## B2 Cu3 Dy1 (space group P6/mmm, #191)
r2SCAN results
remark: doubtful
near-Fermi-level density of states (DOS, window half-width ≈ 0.2 eV): 0.912 states/eV per atom

## In2 S2 Te1 (space group R3m, #160), -2.25% strain along the [0001] axis, no transverse cell relaxation
HSE06+D3(BJ) results
near-Fermi-level density of states (DOS, window half-width ≈ 0.2 eV): 0.161 states/eV per atom

## body-centered cubic ruthenium metal
LDA results
near-Fermi-level density of states (DOS, window half-width ≈ 0.2 eV): 1.955 states/eV per atom
mean magnitude of the group velocity on the Fermi surface: 3.691 10⁵ m/s

## Re3 Ta5 (space group P4/mmm, #123)
r2SCAN results
near-Fermi-level density of states (DOS, window half-width ≈ 0.2 eV): 0.288 states/eV per atom

## Hf1 W4 Zr1 (space group F-43m, #216)
r2SCAN results
near-Fermi-level density of states (DOS, window half-width ≈ 0.2 eV): 0.391 states/eV per atom

## uranium digermanide (space group Cmmm, #65)
SOGGA11 results
near-Fermi-level density of states (DOS, window half-width ≈ 0.2 eV): 1.621 states/eV per atom
spin polarization near the Fermi level: 49.85 %
max. atomic spin moment ms: 1.332 μB
experiment: ordered moment 1.42 μB (for U)

## Bi1 In4 Se3 (space group I4/mmm, #139), lattice parameters set to In4BiTe3 values
HISS results
near-Fermi-level density of states (DOS, window half-width ≈ 0.2 eV): 0.350 states/eV per atom

## Hf1 Mn1 Se4 (space group C2/m, #12)
optPBE-vdW results
near-Fermi-level density of states (DOS, window half-width ≈ 0.2 eV): 0.232 states/eV per atom
spin polarization near the Fermi level: 37.73 %
max. atomic spin moment ms: 3.066 μB

## Ni1 Rh1 V2 (space group Cmcm, #63), ε_[100] = +3%, uniaxial
HSE06 results
near-Fermi-level density of states (DOS, window half-width ≈ 0.2 eV): 0.532 states/eV per atom

## Ir1 Ti7 (space group Fm-3m, #225)
LAK results
remark: doubtful: the average over energy may be far from the value at the Fermi level itself, and can even change the other way
near-Fermi-level density of states (DOS, window half-width ≈ 0.2 eV): 1.743 states/eV per atom

## Se6 Sn1 Ti2 (space group P-31m, #162), strained +3.6% in shear between [11-20] and [1-100]
LDA results
near-Fermi-level density of states (DOS, window half-width ≈ 0.2 eV): 0.377 states/eV per atom

## Ge3 Se4 (space group C2/m, #12), -0.8% biaxial strain parallel to (010)
r2SCAN results
near-Fermi-level density of states (DOS, window half-width ≈ 0.2 eV): 0.345 states/eV per atom
total energy per atom referenced to zero strain: 0.994 meV atom⁻¹
average of the two in-plane principal stresses (tension taken as positive): -0.768 GPa